compound & symmetry & system & functional & atomic volume [Å3/atom] & measured \\
\hline
BaSrPd2Si2Ge4 & Amm2 & - & vdW-DF3-opt1 & 20.3 & - \\
ordered Ta0.5Nb0.5N & Pmc2_1 & - & r2SCAN meta-GGA & 12.9 & - \\
V3Rh2Pt & P4/mmm & - & HSE12s & 13.3 & - \\
K2Li2ZrSe4 & C222 & - & r2SCAN meta-GGA & 28.8 & - \\
ordered CdSe0.25Te0.75 & P3m1 & - & PET-OMat-S (machine-learned potential) & 34.7 & - \\
MgZnSn2As4 & I-4 & +1% isotropic strain within the (100) plane & DFT-LDA & 26.3 & - \\
TiTe2 & Fd-3m & - & r2SCAN meta-GGA & 28.5 & TiTe2 (P-3m1): volume = 26.76 Å³/atom (diffraction) \\
Ga3AlNAs3 & Pm & +1% biaxial strain in the (001) plane & GFN1-xTB (tight binding) & 20.5 & - \\
ScAgAl & Amm2 & - & r2SCAN meta-GGA & 18.8 & - \\
Ti2TaWN2 & P4mm & - & r2SCAN+SOC & 12.3 & - \\
IrCuAl4 & P4/mcc & - & DFT (PBEsol) & 15.4 & - \\
Sn4S5 & I4/m & +2.4% isotropic strain within the (110) plane & DFT-LDA & 24.4 & - \\
ordered InP0.4As0.6 & I-4m2 & - & DFT (PBEsol) & 27.0 & - \\
MgPt2Si2 & C2/m & - & r2SCAN+rVV10 & 16.4 & - \\
Ba2SnPbO6 & C2/m & - & HSE06 hybrid DFT & 14.7 & - \\
La3BiO3 & C2/m & - & HSE06 hybrid DFT & 22.4 & - \\
NbAsS & Immm & - & optB88-vdW & 18.2 & - \\
ordered Cd0.5Hg0.5O & R-3m & - & DFT-LDA & 15.5 & Cd0.5Hg0.5O (C2/m): volume = 15.04 Å³/atom (diffraction) \\
K2YO6Cl & Fm-3m & - & DFT (PBEsol) & 11.9 & - \\
YAg2Zn2 & I4/mmm & -1.2% isotropic strain within the (110) plane & HSEsol & 18.7 & - \\
SrCu3Ag2 & Imm2 & - & PBEsol+D3(BJ) & 16.5 & - \\
LuCoPO & P4/nmm & +0.75% isotropic strain within the (001) plane & DFT (PBEsol) & 13.5 & - \\
Cu5InF8 & I-4 & - & r2SCAN meta-GGA & 12.3 & - \\
Cs4Si2As3P & Cm & - & r2SCANh & 35.3 & - \\
SrRuCoAs2 & I-4m2 & - & BLYP & 20.7 & - \\
ordered Al0.5In0.5S & R-3m & - & DFT (PBEsol) & 19.8 & - \\
NaNbO3 & P4mm & - & HSE06 hybrid DFT & 12.3 & NaNbO3 (Pbcm): volume = 11.92 Å³/atom (diffraction) \\
La2CuGe & Fm-3m & - & DFT (PBEsol) & 24.3 & - \\
HfAuAl & P6_3/mmc & - & PET-OMat-S (machine-learned potential) & 18.1 & - \\
theta-TaN & - & - & HSE12s & 10.6 & volume = 10.78 Å³/atom (diffraction) \\
Al3BP4 & Amm2 & - & GFN1-xTB (tight binding) & 19.1 & - \\
ZnHfAs2 & R-3m & - & SevenNet-l3i5 (machine-learned potential) & 19.5 & - \\